Formula; Space group; System; Method; Remark; Electron affinity χ [eV]; experimental value
CdZn2S3 (100) surface; I-4m2; film thickness 7.9 Å; PBE; -; 4.01; -
CuPt-ordered Ga2PAs; R3m; (11-20) surface, 6.0 Å film; HSE06@PBE; -; 4.58; -
In3Te2S; -; freestanding sheet; PBE; -; 3.84; -
Al4GeO8 (001) surface; C2/m; film thickness 15.1 Å; PBE; -; 4.56; -
1T-HfSe2; P-3m1; sheet, 1 layer; PBE+D3(BJ); -; 4.96; -
AsP; C2; freestanding sheet, number of layers: 3; PBE+D3(BJ); -; 4.24; -
ordered AlP0.5As0.5 (11-20) surface; R3m; film thickness 9.9 Å; PBE+D3(BJ); -; 4.69; -
ordered CdS0.5Se0.5 (110) surface; P4/mmm; film thickness 11.1 Å; r2SCAN+rVV10; -; 4.89; -
HfS2 (hafnium disulfide); -; freestanding sheet; PBE; -; 5.13; -
GaAl2As3; P3m1; (11-20) surface, 8.0 Å film; HSE06@PBE; -; 3.92; -
C (carbon); -; Si on a lattice site in a sheet, substituted fraction x = 1/32; HSE06; doubtful; 4.13; -
GaAlP2; R3m; (11-20) surface, 3.9 Å film; RPBE; -; 3.50; -
HfZrSeS5; Pm; freestanding sheet, 1 layer thick; HSE06@PBE; doubtful: the step to a band edge, which was taken from another method's bands, may not hold here; 4.30; -
ordered Mg0.8Zn0.2O; -; (100)-oriented slab, slab thickness ca. 9 Å, Miller indices {211} in the underlying cubic lattice, Sn substitution at the outermost Mg positions; PBEsol; -; 4.45; -
In2AlP3 (010) surface; Imm2; film thickness 12.2 Å; PBEsol; -; 4.07; -
ε-indium monoselenide; -; freestanding sheet, number of layers: 2; HSEsol; -; 4.42; InSe (layered, R3m): electron affinity 4.45 eV (few layers)